First-principles data

BiBrHg2 (R3m, no. 160) / DFT (LDA) / formation energy per atom: -0.1 eV/atom
Ag2F14V2Zn (C2/m, no. 12) / PBE+U / formation energy per atom: -2.4 eV/atom
AsB4N3 (Pmm2, no. 25) / PBE+D3(BJ) / formation energy per atom: -0.2 eV/atom
AgHg2N (P4/mmm, no. 123) / DFT-PBE (remark: doubtful: it includes the strain energy of another functional's geometry) / formation energy per atom: 0.9 eV/atom
Nb3Sn (P63/mmc, no. 194) / DFT-PBEsol / formation energy per atom: -0.1 eV/atom [measured: NbSn0.3333 (alloy, Pm-3n): formation enthalpy = -21.59 kJ/mol (298 K, Knudsen effusion mass spectrometry at high temperature)]
C5GeSi5Sn (P3m1, no. 156) / SevenNet-l3i5 (machine-learned potential) / formation energy per atom: 0.1 eV/atom
Ir2O6PbSr (P-6m2, no. 187) / LAK / formation energy per atom: -1.4 eV/atom
PtTe (R-3m) / MACE-MPA-0 (machine-learned potential) (remark: doubtful: it includes the strain energy of another functional's geometry) / formation energy per atom: -0.4 eV/atom
Se5TeZn6 (P3m1, no. 156) / SevenNet-0 (machine-learned potential) / formation energy per atom: -0.7 eV/atom
PdCd2Al (Pm) / DFT-PBE (remark: doubtful: it includes the strain energy of another functional's geometry) / formation energy per atom: -0.3 eV/atom
Ni2PdRuSi4 (Pm, no. 6) / SevenNet-0 (machine-learned potential) / formation energy per atom: -0.6 eV/atom
Au2InZr2 (P4/mbm, no. 127) / MACE-MPA-0 (machine-learned potential) / formation energy per atom: -0.5 eV/atom
MoN (P63/mmc, no. 194) / DFT-PBEsol (remark: doubtful: it includes the strain energy of another functional's geometry) / formation energy per atom: -0.6 eV/atom [measured: MoN (phase not stated): formation enthalpy = -17 kcal/mol]
Mo7Ti (P2/m, no. 10) / PET-OMAD-S (machine-learned potential) / formation energy per atom: -0.1 eV/atom
B1 HfN / DFT (LDA) / formation energy per atom: -2.1 eV/atom [measured: formation enthalpy = -88.2 kcal/mol (B1, 298 K)]
Ge3Ni6Si3Zr (P-6m2, no. 187) / DFT-PBE (remark: doubtful: it includes the strain energy of another functional's geometry) / formation energy per atom: -0.4 eV/atom